Calculated properties

1. lanthanum yttrium palladium oxide LaY<sub>3</sub>Pd<sub>4</sub>O<sub>10</sub> in #6, (001) in-plane biaxial strain of +1.2%: r²SCAN mean atomic volume 13.0 A^3/atom
2. scheelite zirconium germanate, (001) in-plane biaxial strain of +0.75%: GGA-PBEsol (remark: without LO-TO splitting) top zone-centre optical mode 754 cm^-1; vs measured: unstrained ZrGeO4 (I41/a): highest zone-centre phonon 802 cm⁻¹ (powder, Raman spectroscopy)
3. Li-Cu-Ni compound Li<sub>2</sub>Cu<sub>3</sub>Ni<sub>3</sub> in #69: r²SCAN theoretical density 7.224 g cm⁻³, mean nearest-neighbour (NN) spacing 2.467 Å, cell length a 6.917 Å, b-axis lattice constant 7.038 Å, unit-cell parameter c 7.188 Å, mean interatomic distance between copper and its 12 nearest neighbouring atoms 2.492 Å
4. potassium metaborate in #122: rSCAN (remark: doubtful: it includes the strain energy of another functional's geometry) formation energy -2.29 eV/atom; vs measured: KBO2 (R-3c): formation enthalpy -981.6 kJ/mol (298.15 K)
5. NaYAs<sub>2</sub>O<sub>7</sub> in #5, -1% axial strain in the [100] direction: PET-OMAD-S (machine-learned potential) mean atomic volume 14.6 A^3/atom
6. SnGe<sub>4</sub>Se<sub>4</sub>Te in #160, (0001) in-plane biaxial strain of -0.75%: SevenNet-l3i5 (machine-learned potential) (remark: without LO-TO splitting) top zone-centre optical mode 201 cm^-1
7. SbSO in I4/mmm, +2% uniaxial strain along [110], other dimensions held: AM05 DOS within ~0.2 eV of E<sub>F</sub> 0.121 states/eV per atom, E<sub>strained</sub> − E<sub>unstrained</sub> 4.342 meV atom⁻¹, σ<sub>uniaxial</sub> (tensile > 0) 3.709 GPa
8. copper selenophosphate in #121: SevenNet-0 (machine-learned potential) (remark: without LO-TO splitting) top zone-centre optical mode 269 cm^-1